DFT results

Compound; Space group; System; Theory; Remark; Result; experimental value
cubic Pt3Cd7; Im-3m, cubic; -; SevenNet-0 (machine-learned potential); -; incompressibility 71 GPa; -
Nb3Se2; I4/mmm; -; SCAN; doubtful: it includes the strain energy of another functional's geometry; ΔHf -0.66 eV atom⁻¹; -
NbVI6; P-31m; -0.75% uniaxial strain along [11-20]; LDA; -; "electronic density of states near the Fermi level (within about 0.2 eV) 0.765 states/eV per atom; DOS spin polarization near EF 69.26 %; maximum site-projected spin moment 2.262 μB"; -
B8 aluminum arsenide; -; +1% uniaxial strain along [0001]; HSEsol+SOC; -; theoretical energy gap 0.00 eV; unstrained AlAs (F-43m): band gap = 2.16 eV
Mg2SeS; P-4m2; -2% uniaxial strain along [100]; PBEsol; -; average electron effective mass 0.23 m0; -
monoclinic ordered Ge5Sn1.5Si0.5C; Cm, monoclinic; +3.6% uniaxial strain along [010], other dimensions held; r2SCAN; -; theoretical energy gap 0.00 eV; -
trigonal BaCuSO6; P312, trigonal; -; MACE-MPA-0 (machine-learned potential); -; cell volume per atom 13.6 Å³ per atom; -
orthorhombic Pt6Co5Si; Cmmm, orthorhombic; -; HISS; -; theoretical energy gap 0.00 eV; -
rhombohedral double perovskite Ba2BiTaO6; -; -; r2SCAN; doubtful: the cell's symmetry or starting geometry may have kept it from a lower structure; theoretical minimum direct band gap 2.931 eV; Ba2BiTaO6 (R-3): band gap = 3.2 eV (film, 40 nm, optical absorption)
orthorhombic HfMnCoPt; Pmmm, orthorhombic; +1% biaxial strain in the (001) plane, other dimensions held; r2SCAN; -; "electronic density of states near the Fermi level (within about 0.2 eV) 0.441 states/eV per atom; average electron speed at the Fermi level 4.149 10⁵ m/s; DOS spin polarization near EF -63.53 %; maximum site-projected spin moment 3.629 μB"; -
orthorhombic PdSi3; Pmmn, orthorhombic; -; PET-OMat-S (machine-learned potential); -; "VRH shear modulus G 22.03 GPa; Young's modulus E in the Hill approximation 62.01 GPa; Poisson's ratio (Hill) 0.407; polycrystalline P-wave velocity 5.183 km/s; transverse elastic wave velocity in the polycrystal 2.051 km/s; Debye temperature from elastic constants 279.9 K"; -
tetragonal Au4Ga3Sb; I4/mmm, tetragonal; -; PBEsol; -; cell volume per atom 19.8 Å³ per atom; -
L12 Fe3Ga; Pm-3m; -0.75% uniaxial strain along [111]; LDA (VWN); -; "electronic density of states near the Fermi level (within about 0.2 eV) 0.647 states/eV per atom; average electron speed at the Fermi level 2.555 10⁵ m/s; DOS spin polarization near EF 5.18 %; maximum site-projected spin moment 2.258 μB"; unstrained Fe3Ga (Fm-3m): ordered moment = 1.5 μB (for Fe, 298 K, site A)
rhombohedral AuInSe2; R-3m, rhombohedral; -; r2SCAN; -; "electronic density of states near the Fermi level (within about 0.2 eV) 0.424 states/eV per atom; average electron speed at the Fermi level 5.566 10⁵ m/s"; -
monoclinic C18H10Cl2N2O4; P2_1/c, monoclinic; -; rVV10; "doubtful: the cell isn't fully relaxed; without LO-TO splitting"; highest optical phonon frequency at Γ 3141 1/cm; -
tetragonal MnAgTl2Te4; I-42m, tetragonal; -; HSE12s; -; magnetization M 0.57 μB/atom; -